Formula & Symmetry & System & Theory & Result & expt. \\
\hline
A15 GaMo3 & - & - & DFT-r2SCAN & lattice constant a 4.946 Å; density 9.818 g/cm³; mean distance to the nearest neighbour 2.546 Å & a = 4.944 Å (A15) \\
tetradymite-type Bi2Te2Se & R-3m & -1.5% uniaxial strain along [1-100] & HSE06+D3 & lattice constant a 4.246 Å; lattice constant c 30.82 Å; density 7.717 g/cm³; mean distance to the nearest neighbour 3.029 Å; shortest distance from Se to its first shell of neighbours 3.077 Å; longest distance from Se to its first shell of neighbours 3.086 Å & unstrained Bi2Te2Se (kawazulite, R-3m): density = 7.5 g/cm³; unstrained Bi2Te2Se (tetradymite-type, ordered Te/Se layers, R-3m): a = 4.307, c = 30.051 Å (300 K, hexagonal setting, powder XRD) \\
ordered MgS0.25Se0.5Te0.25 & C222, no. 21 & uniaxial strain ∥ [001]: +0.8% & DFT-r2SCAN & lattice constant a 5.959 Å; lattice constant b 17.99 Å; lattice constant c 12.05 Å; density 3.198 g/cm³; mean distance to the nearest neighbour 2.540 Å; shortest distance from S to its first shell of neighbours 2.472 Å & - \\
inverse perovskite Sr3GeO & Pnma, no. 62 & - & DFT-r2SCAN & lattice constant a 7.166 Å; lattice constant b 10.12 Å; lattice constant c 7.141 Å; density 4.507 g/cm³; mean distance to the nearest neighbour 2.691 Å; shortest distance from Sr to its first shell of neighbours 2.567 Å & a = 7.15, b = 10.1, c = 7.13 Å (X-ray diffraction, on the paper's own axes) \\
CsTaCl6 & C2/m & - & DFT-HSE06 & lattice constant a 10.72 Å; lattice constant b 7.759 Å; lattice constant c 8.359 Å; density 3.039 g/cm³; mean distance to the nearest neighbour 2.520 Å; β of the conventional cell 124.2 ° & - \\
C14H8AuP6O2 & P-1, no. 2 & 3 GPa & rVV10 & lattice constant a 4.539 Å; lattice constant b 6.374 Å; lattice constant c 13.16 Å; density 2.776 g/cm³; mean distance to the nearest neighbour 1.314 Å & - \\
Ru2VTi3Si4 & Amm2, no. 38 & uniaxial strain ∥ [010]: -1.5% & DFT-r2SCAN & lattice constant a 3.852 Å; lattice constant b 8.608 Å; lattice constant c 8.599 Å; density 5.929 g/cm³; mean distance to the nearest neighbour 2.432 Å; shortest distance from V to its first shell of neighbours 2.535 Å & - \\
AlFe14Mn & Cmmm, no. 65 & uniaxial strain ∥ [001]: +0.5% & DFT-PBEsol & lattice constant a 5.583 Å; lattice constant b 7.911 Å; lattice constant c 7.946 Å; density 8.174 g/cm³; mean distance to the nearest neighbour 2.408 Å; shortest distance from Al to its first shell of neighbours 2.421 Å & - \\